First-principles data

Q: What does r²SCAN with spin-orbit coupling, self-consistent give for ZnReF$_6$ [P4/m]?
A: The self-consistent r2SCAN magnetocrystalline anisotropy constant K is -3.21 MJ/m³ and the MAE per magnetic atom (r2SCAN, self-consistent) is -2.392 meV.

Q: What does DFT (PBE) give for ScZrZn$_2$ [Fm$\bar{3}$m]?
A: The atomic volume is 18.7 Å³/atom.

Q: What does r²SCAN+U give for Cs$_2$MnBr$_6$ [Fm$\bar{3}$m]?
A: The atomic volume is 34.6 Å³/atom.

Q: What does DFT (PBE) give for Ba$_3$VO$_5$ [I4/mcm]?
A: The heat of formation is -2.67 eV/atom.

Q: What does DFT (PBE) give for CaTa$_2$O$_6$ [C2/m]?
A: The magnetic moment per atom is 0.00 Bohr magnetons per atom.

Q: What does DFT (PBE) give for Ta$_3$Mn$_3$B$_2$C [P$\bar{6}$2m]?
A: The heat of formation is -0.51 eV/atom.

Task: estimate the r²SCAN+rVV10 result for NaFeAs [P4/nmm].
Answer: atomic volume 18.6 Å³/atom

Q: What does the RPA on formation and cohesion (on PBEsol's orbitals) give for LiSi [I4$_1$/a]?
A: The formation energy E$_f$ at the RPA level is -0.19 eV/atom and the RPA cohesive energy is 3.10 eV/atom.
As measured, it has a formation enthalpy of -37 kJ/mol (at 298 K, from hydrogen sorption equilibria).

Q: What does DFT (r2SCAN) give for Sr$_2$Cu$_2$CoO$_2$Se$_2$ [I4/mmm]?
A: The heat of formation is -1.52 eV/atom.

Task: estimate the DFT (r2SCAN) result for PdZrF6 [R-3].
Answer: volumetric mass density 4.18 g/cm³, energy above the lowest-energy combination of other phases 39 meV atom⁻¹ and atomization energy per atom 4.90 eV/atom

Task: estimate the DFT (r2SCAN) result for FeCo$_2$Be [P4/mmm].
Answer: volumetric mass density 7.46 g/cm³, energy above the lowest-energy combination of other phases 44 meV atom⁻¹, atomization energy per atom 4.63 eV/atom and D(E$_F$) 0.39 per eV per atom

Q: What does r²SCAN+rVV10 give for Cr$_2$GaN [P6$_3$/mmc]?
A: The volumetric mass density is 6.77 g/cm³, the energy above the lowest-energy combination of other phases is 31 meV atom⁻¹, the atomization energy per atom is 4.33 eV/atom and the D(E$_F$) is 0.48 per eV per atom.
Experimentally, Cr2GaN (P63/mmc) has a density of 6.82 g/cm³ (hexagonal, calculated from lattice parameters).